Crystal; Symmetry; Case; Theory; Remark; Highest zone-center phonon frequency [cm⁻¹]; lab value
LiLuTe2; P3m1; -; PET-OMat-S (machine-learned potential); without LO-TO splitting; 310; -
HfPtAu2; P4/mmm; -; HSE06; without LO-TO splitting; 138; -
2-MnP4; -; under biaxial strain of +2% in the (010) plane, other dimensions fixed; r2SCAN; without LO-TO splitting; 501; -
GaAl3BP5; R3m; biaxial ε∥ = -2%, (0001) plane; r2SCAN; without LO-TO splitting; 726; -
PtPbPO6; P312; -; PBEsol; without LO-TO splitting; 711; -
K5AgO2Po; P4/mmm; -; PET-MAD-S 1.6 (machine-learned potential); without LO-TO splitting; 534; -
Ba2LaNbO6; I4/m; +1.6% uniaxial deformation along [100]; HSE06; without LO-TO splitting; 781; -
CaSnO3; R3c; -; LDA; without LO-TO splitting; 700; -
ordered Sc0.75In0.25N; Pmmm; -; PBEsol; without LO-TO splitting; 595; -
2H-WSe2; -; under 1.5 GPa; rev-vdW-DF2; without LO-TO splitting; 303; WSe2 (P63/mmc) at ambient pressure: highest zone-centre phonon = 310 cm⁻¹ (resonant Raman scattering)
Ba2OsBiO6; R-3; +0.75% uniaxial deformation along [1-100]; r2SCAN; "not the ground state; without LO-TO splitting"; 731; -
Ba2BN2I; R-3m; -; r2SCAN; without LO-TO splitting; 1728; -